DFT results

crystal & symmetry & case & theory & result & experimental value \\
\hline
triclinic Hf$_7$O$_8$N$_4$ & #1 & - & GGA-PBE & computed minimum vertical gap between the valence and conduction bands 3.42 eV & - \\
monoclinic Li$_2$ZnTiO$_4$ & #4 & - & GGA-PBEsol & computed minimum vertical gap between the valence and conduction bands 4.29 eV & - \\
Rb2NpF6 & Cmcm & - & r²SCAN & computed minimum vertical gap between the valence and conduction bands 1.61 eV & - \\
tetragonal BaCaSnS$_4$ & #82 & - & GGA-PBE & computed minimum vertical gap between the valence and conduction bands 2.57 eV & - \\
Mg2ZrSe4 & Cmmm & - & r²SCAN & computed minimum vertical gap between the valence and conduction bands 1.18 eV & - \\
monoclinic Zr$_5$S$_9$Cl$_2$ & #12 & - & HSE & computed minimum vertical gap between the valence and conduction bands 1.46 eV & - \\
orthorhombic Sc$_2$SeS$_2$ & #71 & - & HSE & computed minimum vertical gap between the valence and conduction bands 2.54 eV & - \\
K3LuV2O8 & P-3m1 & - & HSE & computed minimum vertical gap between the valence and conduction bands 5.11 eV & - \\
triclinic LiHSO$_4$ (lithium hydrogen sulfate) & #1 & - & HSE & computed minimum vertical gap between the valence and conduction bands 8.00 eV & - \\
orthorhombic TlS (thallium monosulfide) & #71 & - & HSE & computed minimum vertical gap between the valence and conduction bands 1.67 eV & TlS (TlS II, α-NaFeO2 type, R-3m): optical gap = 1.0 eV (298 K, metastable high-pressure phase, measured at ambient pressure; approximate, ±0.1 eV, optical absorption) \\
orthorhombic NaAuS$_2$ & #38 & no spin & HSE & computed minimum vertical gap between the valence and conduction bands 1.81 eV; crystallographic density D$_x$ 5.01 g/cm3 & - \\
NiUF6 & R-3 & - & r²SCAN+rVV10 & computed minimum vertical gap between the valence and conduction bands 1.24 eV & - \\
orthorhombic K$_2$CrCl$_4$ (potassium tetrachlorochromate(II)) & #55 & - & GGA-PBE & computed minimum vertical gap between the valence and conduction bands 0.12 eV & - \\
rhombohedral PbNiF$_6$ & #148 & - & r²SCAN & computed minimum vertical gap between the valence and conduction bands 1.13 eV & - \\
orthorhombic RbTiCl$_3$ & #63 & - & r²SCAN+rVV10 & computed minimum vertical gap between the valence and conduction bands 0.82 eV & - \\
tetragonal Cs$_2$CdRuTe$_4$ & #121 & - & HSE & computed minimum vertical gap between the valence and conduction bands 0.84 eV & - \\
monoclinic rubidium tantalate & #12 & - & r²SCAN & computed minimum vertical gap between the valence and conduction bands 4.20 eV & - \\
rhombohedral Ru$_2$Se$_3$Br & #148 & - & HSE & computed minimum vertical gap between the valence and conduction bands 1.40 eV & - \\
orthorhombic TiNF (titanium nitride fluoride) & #57 & - & HSE & computed minimum vertical gap between the valence and conduction bands 2.41 eV; crystallographic density D$_x$ 4.30 g/cm3 & - \\
TlBaLaCuO5 & Aem2 & - & r²SCAN & computed minimum vertical gap between the valence and conduction bands 1.00 eV & - \\
monoclinic BaNbO(IO$_3$)$_5$ & #9 & - & HSE & computed minimum vertical gap between the valence and conduction bands 4.26 eV & band gap = 3.64 eV \\
LiF & Fm-3m & - & HSE & computed minimum vertical gap between the valence and conduction bands 11.52 eV; crystallographic density D$_x$ 2.67 g/cm3; energy relative to competing phases -761 meV/atom & band gap = 13.6 eV (NaCl structure), density = 2.63 g/cm³ (given as specific gravity) \\
monoclinic germanium phosphide & - & - & HSE & computed minimum vertical gap between the valence and conduction bands 1.73 eV & band gap = 0.9 eV \\
tetragonal Sr$_3$Ge$_2$O$_7$ & #139 & no spin & r²SCAN & computed minimum vertical gap between the valence and conduction bands 2.91 eV & - \\